{"formula": "Si5CGe4", "sg": "I-4", "xc": "HSEsol", "computed widest gap near the Fermi level [eV]": 1.114, "computed gap between filled and empty levels [eV]": 1.114}
{"formula": "double perovskite Ba2UZnO6", "case": "uranium-site osmium, site fraction 1/4", "xc": "HSE06 hybrid DFT", "remark": "doubtful", "computed widest gap near the Fermi level [eV]": 1.411}
{"formula": "Sc3In2Ga2N7", "sg": "R3m, No. 160", "xc": "DFT-LDA", "computed widest gap near the Fermi level [eV]": 1.508, "computed gap between filled and empty levels [eV]": 1.508}
{"formula": "Ti3Pt2NiSi3", "sg": "Imm2, No. 44", "xc": "LC-ωPBE", "computed widest gap near the Fermi level [eV]": 5.394, "computed gap between filled and empty levels [eV]": 5.394}
{"formula": "cubic trihafnium tetranitride", "case": "hafnium-site tungsten, site fraction 1/12", "xc": "HSE06 hybrid DFT", "computed widest gap near the Fermi level [eV]": 0.818, "computed gap between filled and empty levels [eV]": 0.447, "experiment": "undoped Hf3N4 (cubic (c-Hf3N4), I-43d): band gap = 1.8 eV"}
{"formula": "LaZnPO", "sg": "R-3m", "case": "Al substituting for Zn, 1 in 8", "xc": "HSE06 hybrid DFT", "computed widest gap near the Fermi level [eV]": 1.749, "computed gap between filled and empty levels [eV]": 0.000, "experiment": "undoped LaZnPO (phase not stated): optical gap = 1.7 eV (direct allowed; weak absorption tail below 3 eV, assigned with bulk data and calculations, optical absorption)"}
{"formula": "RbBrF2", "sg": "P63/mmc, No. 194", "xc": "DD-r2SCANH", "computed widest gap near the Fermi level [eV]": 7.494, "computed gap between filled and empty levels [eV]": 7.494}
{"formula": "α-trisilicon tetranitride", "sg": "P31c, No. 159", "xc": "B3PW91", "computed widest gap near the Fermi level [eV]": 6.529, "computed gap between filled and empty levels [eV]": 6.529, "experiment": "optical gap = 5.6 eV (powder, diffuse reflectance edge)"}
{"formula": "Mg2NiO3", "sg": "P-3m1", "xc": "M05-2X", "computed widest gap near the Fermi level [eV]": 9.581, "computed gap between filled and empty levels [eV]": 9.581, "largest spin moment on one atom [μB]": 1.765}
{"formula": "barium monotelluride", "sg": "Pm-3m, No. 221", "xc": "HSE06 hybrid DFT", "computed widest gap near the Fermi level [eV]": 1.491, "computed gap between filled and empty levels [eV]": 1.491}
{"formula": "ilmenite nickel titanium trioxide", "sg": "R-3, No. 148", "case": "titanium-site aluminum, site fraction 1/8", "xc": "r2SCAN meta-GGA", "remark": "not the ground state", "computed widest gap near the Fermi level [eV]": 1.990, "computed gap between filled and empty levels [eV]": 0.000}
{"formula": "HgZnS2", "sg": "Pm, No. 6", "xc": "r2SCANh", "computed widest gap near the Fermi level [eV]": 1.350, "computed gap between filled and empty levels [eV]": 1.350}
{"formula": "Mg3Cd3STe5", "sg": "P3m1, No. 156", "case": "neutral native cadmium interstitial, 48 atoms per supercell", "xc": "RS-DDH", "computed widest gap near the Fermi level [eV]": 1.157, "computed gap between filled and empty levels [eV]": 1.157}
{"formula": "CaZrF6", "sg": "Cmme", "xc": "HSE06 hybrid DFT", "computed widest gap near the Fermi level [eV]": 8.646, "computed gap between filled and empty levels [eV]": 8.646}
{"formula": "Cd5Hg3Se2Te6", "sg": "Pmm2, No. 25", "case": "tellurium-site bromine (site 2 of 4), site fraction 1/12", "xc": "HSE06 hybrid DFT", "computed widest gap near the Fermi level [eV]": 0.680, "computed gap between filled and empty levels [eV]": 0.000}
{"formula": "Sr2SiS4", "sg": "P21/m, No. 11", "case": "sulfur-site tellurium (site 2 of 3), site fraction 1/16", "xc": "r2SCAN+D3(BJ)", "computed widest gap near the Fermi level [eV]": 2.974, "computed gap between filled and empty levels [eV]": 2.974, "experiment": "undoped Sr2SiS4 (monoclinic P21/m): band gap = 4.35 eV (powder, diffuse reflectance)"}